Task: estimate the WC result for orthorhombic PtZrSi2 (Pmn21).
Answer: density of states within about 0.4 eV of the Fermi level 0.347 states/eV per atom

Task: estimate the r²SCAN+D3(BJ)-ATM result for rhombohedral Sn2ZnMg3O8 (R-3m).
Answer: shear modulus (Hill average) 67.58 GPa, Young's modulus (Hill average) 178.4 GPa, highest zone-centre vibration of the computed cell 726.2 cm⁻¹, energy of mixing from Zn2SnO4 and Mg2SnO4 in the Fd-3m structure -0.743 meV/atom, Poisson's ratio (Hill average) 0.320 and longitudinal speed of sound in a polycrystal 6.928 km/s

Task: estimate the HSE06@PBE result for the (11-20) surface of BeZn2S3 (P3m1) (3.7 Å film).
Answer: electron affinity 2.63 eV

Task: estimate the HSE06@PBE result for the (111) face of diamond cubic Si (H-capped slab of thickness 18.9 Å).
Answer: electron affinity 3.61 eV

Q: What does PET-OMat-S+D3(BJ) (machine-learned potential) give for monoclinic MoW3Se4Te4 (Cm)?
A: The bulk modulus is 52 GPa.

Q: What does DFT (PBEsol) give for a neutral vacancy on the Ag sublattice (next to 8 Ag and 5 Cu) in tetragonal AlCu2Ag2 (I4mm) (25 atoms per supercell)?
A: The mean outward shift of the defect site's first shell of neighbours is -0.060 Å and the largest shift of a host atom is 0.227 Å.

Q: What does r²SCAN+rVV10 give for the (001) face of monoclinic NbNiO4 (P2/c) (9.9 Å thick)?
A: The electron affinity is 7.00 eV.

Q: What does DFT (PBEsol) give for the (001) face of galena (PbS) (Fm-3m) (14.8 Å thick)?
A: The surface energy is 0.27 J/m2.

Task: estimate the DFT (PBEsol) result for the (111) face of fluorite-type Ga2Au (14.1 Å thick).
Answer: density of states within about 0.2 eV of the Fermi level 0.379 states/eV per atom

Task: estimate the r2SCAN meta-GGA result for defect chalcopyrite In2CdSe4 (I-4).
Answer: volume 29.4 Å³/atom

Task: estimate the DFT (PBEsol) result for a (001) film of ZrGeO4 (about 10 Å thick, with Se for the outermost O).
Answer: ionization potential 4.85 eV

Q: What does DFT (PBE) give for the (100) surface of PdNiGeSi (Pmn21) (7.0 Å film)?
A: The surface energy is 1.32 J/m2.

Q: What does PBEsol+D3(BJ) give for the (11-20) face of rhombohedral NaCsCl2 (R-3m) (11.1 Å thick)?
A: The electron affinity is 1.48 eV.

Q: What does r2SCAN meta-GGA give for an atomically thin sheet of monoclinic PtZrS2Te2 (Pm) (1-layer-thick film) (remark: doubtful)?
A: The work function is 4.43 eV.

Task: estimate the PW91 result for rhombohedral PtTe (R-3m) (remark: doubtful: it includes the strain energy of another functional's geometry).
Answer: formation energy -0.17 eV/atom

Q: What does PBE+rVV10L give for trigonal Ge4Si3C (P3m1) (remark: doubtful)?
A: The density of states within about 0.2 eV of the Fermi level is 0.073 states/eV per atom.

Task: estimate the DFT (PBEsol) result for rhombohedral SnSi6C7 (R3m).
Answer: lattice constant a 3.149 Å and lattice constant c 54.29 Å

Q: What does PBE+D3(BJ) give for an atomically thin sheet of trigonal GeSSe (P3m1) (number of layers: 2)?
A: The mean distance to the nearest neighbour is 2.478 Å, the height between the outermost atoms is 8.858 Å and the mean spacing of the layers is 5.987 Å.

Task: estimate the DFT (PBEsol) result for a Zn atom occupying an Al lattice site (site 1 of 3) in trigonal Al3Ga2InN6 (P3m1) (site fraction 1/9).
Answer: lattice constant a 3.207 Å, lattice constant c 15.66 Å, mean distance from the doped site to its 4 nearest neighbours 2.043 Å and change in volume per atom 0.606 %

Task: estimate the PBE0@PBE result for the (10-10) surface of wurtzite CdTe (P63mc) (8.1 Å film).
Answer: calculated smallest direct gap 2.720 eV
As measured, CdTe (P63mc) has a band gap of 1.47 eV (film, UV-Vis absorption).

Task: estimate the DFT (PBEsol) result for a slab cut parallel to the (010) plane of NiSi2P3 (slab thickness of about 11 Å, indexed in the ordered cell, P atoms nearest the surface replaced with Sb).
Answer: density of states within about 0.2 eV of the Fermi level 0.432 states/eV per atom

Task: estimate the DFT (PBE) result for a neutral Sn vacancy (next to 3 Se and 3 Te) in Sn3Se2Te (P-3m1) (24-atom cell, from the pure elements) (remark: doubtful: it includes the strain energy of another functional's geometry).
Answer: formation energy 0.49 eV

Task: estimate the EAM (force field) result for MoNi (P4/nmm) (remark: doubtful: it relaxed to a cell whose proportions differ from the given one's by over 8%).
Answer: bulk modulus 155 GPa

Q: What does rev-vdW-DF2 give for an atomically thin sheet of orthorhombic GeS (number of layers: 4)?
A: The calculated band gap is 1.28 eV.
As measured, GeS (Pnma) has a band gap of 1.6 eV (nanostructure, 60 layers, absorption edge).